Computed values

compound, space group, case, method, remark, result, measured
InGaO₃, No. 8, uniaxial strain ∥ [010]: -1%, DFT-PBE, -, calculated lowest direct band-gap energy E_dir 1.289 eV, "unstrained InGaO3 (β-Ga2O3 type, C2/m): band gap 3.3 eV (approximate)"
Mn3Co3Pt2, P4mm, +2.4% uniaxial strain along [110], DFT (LDA), not the ground state, electronic density of states near the Fermi level (within about 0.2 eV) 1.352 states/eV per atom; near-EF spin polarization -28.30 %; highest spin magnetic moment among all atomic sites 3.282 μ_B, -
L12 TiPd₃, -, -, r²SCAN+SOC, doubtful, electronic density of states near the Fermi level (within about 0.2 eV) 0.315 states/eV per atom, -
Sr₂RuHfO₆, No. 87, -, DFT (LDA), -, magnetic moment per atom 0.2 μB per atom, -
C15 ScAl₂, -, -, DFT-PBE, -, wavenumber of the lowest-lying optical phonon at the Brillouin zone centre (negative if imaginary) 159.2 1/cm, -
MnFe₂Ni₅, No. 21, ε_biax = +3% in the (001) plane, MACE-MPA-0 (machine-learned potential), -, "strain energy 21.42 meV atom⁻¹; average in-plane normal stress (+ tensile, − compressive) 9.505 GPa", -
IrNi₃Si₄, No. 9, -, GFN1-xTB (tight binding), -, cell volume per atom 14 Å³ per atom, -
InF3, R-3c, at 8 GPa, DFT (r2SCAN), -, cell volume per atom 12 Å³ per atom, InF3 (R-3c) at ambient pressure: volume 15.19 Å³/atom (diffraction)
ScNbC2, R-3m, -1% biaxial strain in the (11-20) plane, PET-OMat-S (machine-learned potential), -, "strain energy 3.648 meV atom⁻¹; average in-plane normal stress (+ tensile, − compressive) -4.968 GPa", -
PdPt2, P-3m1, -, DFT-PBEsol, -, ρ0λ along c 4.047 10⁻¹⁶ Ω m², -
Ba₃HfTi₂O₉, No. 99, ε_biax = -2.4% in the (001) plane, DFT-PBE, -, cell volume per atom 14 Å³ per atom, -
orthorhombic TiNiSi, Pnma, +3% biaxial strain in the (001) plane, AM05, -, cell volume per atom 13 Å³ per atom, unstrained TiNiSi (Pnma): volume 13.19 Å³/atom (diffraction)
ordered Ge₀.₅Si₀.₅O₂, No. 5, "+2.4% [100] uniaxial strain, lateral dimensions fixed", optB88-vdW, doubtful, hole effective mass mh* harmonically averaged over directions 2.012 m₀, -
matlockite (PbFCl), -, ε_biax = -1.5% in the (001) plane, DFT (LDA), -, "strain energy 2.377 meV atom⁻¹; average in-plane normal stress (+ tensile, − compressive) -1.351 GPa", -
Mn₃CdZn₂, No. 65, -, DFT-PBE, -, magnetic moment per atom 1.5 μB per atom, -
Sr5Hg4Al, P4/mmm, -, PBE+rVV10L, -, cell volume per atom 31 Å³ per atom, -
Ti2CoSi, F-43m, -, DFT (r2SCAN), -, magnetic moment per atom 0.8 μB per atom, -
Ba₂ScTaO₆, No. 123, -, DFT-PBE, -, a-axis lattice constant 4.139 Å; c lattice constant 8.423 Å; density 6.865 g/cc; mean distance to the closest neighbouring atom 2.190 Å; minimum distance from O to its nearest neighbors 1.964 Å; longest O–neighbour distance in the first coordination sphere 2.070 Å, -
MnFe₄Co₃, No. 6, uniaxial strain ∥ [001]: -1.5%, DFT-PBE, -, calculated bandgap energy 0.0 eV, -
Na₃PSe₄ (sodium tetraselenophosphate), No. 217, at the lattice parameters of Na₃SbSe₄, DFT-PBE, -, "wavenumber of the lowest-lying optical phonon at the Brillouin zone centre (negative if imaginary) 47.72 1/cm; relative permittivity εr (electronic contribution, averaged over directions) 4.866; directionally averaged long-wavelength refractive index 2.206; birefringence Δn (ne − no) 0.000", -
VNiSi, No. 216, ε_biax = +4.5% in the (111) plane, MACE-MPA-0 (machine-learned potential), -, "strain energy 44.76 meV atom⁻¹; average in-plane normal stress (+ tensile, − compressive) 10.88 GPa", -
TaTiC2, P-6m2, -, DFT-PBEsol, -, cell volume per atom 11 Å³ per atom, -
InAuSb₂, No. 156, at the lattice parameters of InGaSb₂, PET-OMat-S (machine-learned potential), -, incompressibility 42 GPa, -
V₂Mo₂O₁₁, No. 166, uniaxial strain ∥ [0001]: -0.5%, PBE+D3(BJ), -, average electron effective mass 0.65 m₀, -